## ZrNH (space group F-43m, #216)
r²SCAN results
theoretical least direct gap: 2.27 eV

## K3NaCaAs2 (space group P-4m2, #115)
HSE results
theoretical least direct gap: 1.41 eV

## Cs2Ag2HfS4 (space group C222)
HSE results
theoretical least direct gap: 3.66 eV

## TlAgCdSe2 (space group Pmc21, #26)
HSE results
theoretical least direct gap: 1.48 eV

## LiAsO3 (space group R3c, #161), non-spin-polarized
HSE results
theoretical least direct gap: 3.63 eV
density: 5.13 g/cm³
measured: LiAsO3 (C2/c): density = 3.66 g/cm³ (single crystal, pycnometry)

## MnFeSe2 (space group Ibam, #72)
HSE results
theoretical least direct gap: 1.68 eV

## K2SiP2 (space group Ibam, #72)
HSE results
theoretical least direct gap: 2.55 eV

## AgAuBr4 (space group C2/c, #15)
HSE results
theoretical least direct gap: 1.12 eV

## AgNO (space group C2/m, #12)
HSE results
theoretical least direct gap: 3.04 eV

## TlLu(CO3)2 (space group R-3, #148)
PBE0 results
theoretical least direct gap: 6.85 eV
density: 5.58 g/cm³
energy above competing phases: -32 meV/atom

## Tl3ErBr6 (space group C2, #5)
HSE results
remark: 4f levels left out
theoretical least direct gap: 3.91 eV

## LiNiO2 (space group P21/c, #14)
r2SCAN+U results
theoretical least direct gap: 1.09 eV
measured: LiNiO2 (R-3m): band gap = 0.4 eV (powder)

## NaBaBiF6 (space group P3, #143)
HSE results
theoretical least direct gap: 7.00 eV
density: 5.72 g/cm³
energy above competing phases: 15 meV/atom

## In3AlAs2P2 (space group Pmc21, #26)
HSE results
theoretical least direct gap: 1.54 eV

## Cs2CdI4 (space group I-42m, #121)
HSEsol results
theoretical least direct gap: 4.07 eV
density: 4.28 g/cm³
energy above competing phases: 32 meV/atom

## VReCl6 (space group P31m, #157)
r2SCAN+rVV10 results
theoretical least direct gap: 1.07 eV

## C5H10PN (space group P1, #1)
r2SCAN+D4 results
theoretical least direct gap: 4.75 eV

## BOF (space group P21, #4)
r2SCAN+D4 results
theoretical least direct gap: 7.81 eV

## elpasolite Cs2NaGdF6
GGA-PBE results
theoretical least direct gap: 5.28 eV

## Ba2AuI5 (space group C2/m, #12)
HSE results
theoretical least direct gap: 4.33 eV
density: 4.46 g/cm³
energy above competing phases: 31 meV/atom

## Cu2HgS2 (space group P21/c, #14), non-spin-polarized
r²SCAN results
theoretical least direct gap: 0.86 eV

## La2ZnHfO6 (space group P21/c, #14)
r2SCANh results
theoretical least direct gap: 5.52 eV
theoretical band gap with spin-orbit coupling: 5.51 eV
density: 7.76 g/cm³
energy above competing phases: 27 meV/atom

## NaSr4N2I3 (space group R3m, #160)
HSE results
theoretical least direct gap: 2.97 eV

## BaSrTi2O6 (space group Fm-3m)
HSE results
theoretical least direct gap: 3.31 eV
density: 5.67 g/cm³
energy above competing phases: 13 meV/atom
measured: BaSrTi2O6 (alloy, Pm-3m): smallest direct gap = 3.96 eV (film, optical transmittance)